[OFR2] FeIr₃ (P4/mmm, no. 123): volume = 13.6 Å³/atom
[DFT (r2SCAN)] Ga₂B₂As₂PSb (P2, no. 3): volume = 18.6 Å³/atom
[hybrid DFT (HSE06)] Cs2Na2HgP2 (R-3m): volume = 36.5 Å³/atom
[DFT-PBEsol] Hf₃Zr₃As₃PN₂ (Cm, no. 8): volume = 16.3 Å³/atom
[r2SCAN+D3(BJ)] ordered NbS₀.₇₅Se₁.₂₅ (P3m1, no. 156), -1.2% uniaxial strain along [1-100]: volume = 21.1 Å³/atom
[DFT-PBEsol] In₂Ga₅AlAs₈ (P3m1, no. 156): volume = 24.0 Å³/atom
[DFT-PBEsol] Ag₂AlBSe₄ (I4̄, no. 82): volume = 21.3 Å³/atom
[MACE-MPA-0 (machine-learned potential)] LuWO₄ (P2/c, no. 13), +2.4% biaxial strain in the (010) plane: volume = 12.4 Å³/atom
[hybrid DFT (HSE06)] MnAlGe (I4mm): volume = 12.6 Å³/atom [observed: MnAlGe (P4/nmm): volume = 15.15 Å³/atom (diffraction)]
[DFT (r2SCAN)] CoB (Pnma, no. 62): volume = 7.6 Å³/atom [observed: volume = 7.86 Å³/atom (diffraction)]
[PET-OMat-S (machine-learned potential)] Co3IrNi (Cm): volume = 11.7 Å³/atom
[hybrid DFT (HSE06)] MnHgCl₂ (C2/m, no. 12), +0.8% biaxial strain in the (010) plane (remark: doubtful: it relaxed to a cell whose proportions differ from the given one's by over 8%): volume = 31.9 Å³/atom
[DFT (LDA)] RbTaSCl4 (C2): volume = 24.7 Å³/atom
[DFT (LDA)] MgZn5O6 (P31m): volume = 11.4 Å³/atom
[DFT (LDA)] Sn2Bi2STe4 (P-3m1): volume = 30.2 Å³/atom
[DFT-PBEsol] TaMnIr2 (I-4m2) (remark: not the ground state): volume = 14.2 Å³/atom
[r2SCAN+SOC] NiPtPd₈Bi₂ (C2/m, no. 12), at 3 GPa: volume = 15.8 Å³/atom
[optB88-vdW] LaTiAs (P4/nmm): volume = 23.0 Å³/atom
[DFT-PBEsol] NaLi2BiI6 (R3), +3% biaxial strain in the (0001) plane: volume = 35.5 Å³/atom
[PET-MAD-S 1.6 (machine-learned potential)] Zn₂Hg₂SeTe₃ (P3m1, no. 156), -2.4% biaxial strain in the (10-10) plane: volume = 29.8 Å³/atom
[r2SCAN+SOC] HfTiTa6Si4 (Amm2): volume = 16.2 Å³/atom
[MS2] CaAgRhH₆ (F4̄3m, no. 216): volume = 9.5 Å³/atom
[LAK] GaAl3N4 (P-43m), +0.75% biaxial strain in the (001) plane: volume = 10.9 Å³/atom
[HSE12] Ta₃B₄ (Immm, no. 71): volume = 10.2 Å³/atom [observed: volume = 10.30 Å³/atom (diffraction)]